formula; symmetry; functional; remark; result; experiment
tetragonal lead thorium oxide Pb2ThO4; P4/nmm; r2SCAN+rVV10; -; volume 17.6 Å³/atom; -
trigonal barium hafnium titanium selenide Ba2HfTiSe6; P3m1; HSEsol; -; net magnetic moment 0.00 μB/atom; -
trigonal manganese iron iridium oxide MnFeIrO6; P-31c; r²SCAN; -; "density 7.52 g/cm³; energy above competing phases 120 meV/atom; cohesive energy 4.90 eV/atom; states at Fermi level 0.21 per eV per atom"; -
tetragonal potassium manganese chromium selenide KMnCrSe2; I-4m2; r²SCAN; -; "largest atomic moment 3.99 μB; magnetisation 0.00 T; lead of parallel spins over the best other order -588 meV per magnetic atom"; -
orthorhombic intermetallic LaNi; Cmcm; GGA-PBE; -; net magnetic moment 0.00 μB/atom; -
MnWI5; Ama2; r2SCAN+U+rVV10; -; "density 5.25 g/cm³; energy above competing phases -21 meV/atom"; -
trigonal niobium vanadium sulfide NbVS2; P-3m1; GGA-PBE; -; "shear modulus 101 GPa; Young's modulus 246 GPa"; -
hexagonal intermetallic TmMgGa; P-62m; GGA-PBE; -; bulk modulus 62 GPa; -
triclinic Al7CrO14H4; P1; r2SCAN+U; -; volume 7.7 Å³/atom; -
chalcopyrite CaGeN2; -; an optimally tuned hybrid (PBE-based, with a spin-orbit correction); -; calculated excess of the least direct gap over the band gap, by the optimally tuned hybrid 0.00 eV; -
tetragonal intermetallic YPb; P4/mmm; r²SCAN; the magnetic order is undecided; net magnetic moment 0.00 μB/atom; -
orthorhombic thulium cobalt scandium oxide TmCo2ScO6; Pmn21; GGA-PBE; -; volume 9.8 Å³/atom; -
trigonal thallium beryllium chloride TlBeCl4; P-3; r²SCAN; -; "density 4.04 g/cm³; energy above competing phases 36 meV/atom; cohesive energy 3.12 eV/atom"; -
monoclinic Gd3NCl6; C2/m; r2SCAN+rVV10; -; "density 4.41 g/cm³; energy above competing phases 49 meV/atom; cohesive energy 5.07 eV/atom"; -
triclinic NH4PCl4; P-1; r2SCAN+D4; -; formation energy -0.73 eV/atom; -
monoclinic As2SeS2; P21/c; r2SCAN+rVV10; -; calculated least direct gap 2.08 eV; -
cubic cesium hafnium telluride Cs4HfTe4; P-43m; GGA-PBE; -; "density 4.28 g/cm³; cohesive energy 3.14 eV/atom"; -
orthorhombic cesium platinum telluride Cs2PtTe2; Immm; r2SCAN+rVV10; -; volume 37.6 Å³/atom; -
Ta3Mn3B2C; P-62m; GGA-PBE; -; "density 12.53 g/cm³; cohesive energy 6.79 eV/atom; states at Fermi level 0.34 per eV per atom"; -
orthorhombic lanthanum telluride LaTe3; Cmcm; r2SCAN+rVV10; -; volume 32.3 Å³/atom; -
ErMnC2; Amm2; r²SCAN; 4f moments left out; net magnetic moment 0.62 μB/atom; -
orthorhombic cesium thallium chloride CsTl2Cl3; Cmcm; GGA-PBE; -; volume 36.9 Å³/atom; -
trigonal beryllium boride Be3B; P-3m1; GGA-PBE; -; volume 7.5 Å³/atom; -
CsKAs2O6; C2; r²SCAN; -; net magnetic moment 0.00 μB/atom; -
rhombohedral barium lanthanum iron oxide BaLaFeO3; R-3m; r2SCAN+U; -; formation energy -2.58 eV/atom; -
orthorhombic InZnLaSrSe5; Cmc21; r2SCAN+rVV10; -; formation energy -1.54 eV/atom; -
tetragonal thallium copper magnesium selenide TlCuMgSe2; I-4m2; GGA-PBEsol; -; net magnetic moment 0.00 μB/atom; -
triclinic CuMnC2O6; P-1; r2SCAN+U; -; "largest atomic moment 4.22 μB; magnetisation 0.47 T; lead of parallel spins over the best other order -36 meV per magnetic atom"; -
orthorhombic calcium manganese oxide CaMnO3; Pnma; r2SCAN+U+rVV10; -; formation energy -2.56 eV/atom; formation enthalpy = -1238 kJ/mol (powder)
Li3PS4; Pmc21; r²SCAN; -; electronic permittivity by r2SCAN 3.90; -
monoclinic tantalum nickel telluride Ta2NiTe2; C2/m; r2SCAN+rVV10; the magnetic order is undecided; net magnetic moment 0.00 μB/atom; -
orthorhombic lanthanum nickel iodide La2Ni2I; Cmmm; r²SCAN; -; "density 6.70 g/cm³; energy above competing phases 140 meV/atom; cohesive energy 4.32 eV/atom; states at Fermi level 0.66 per eV per atom"; -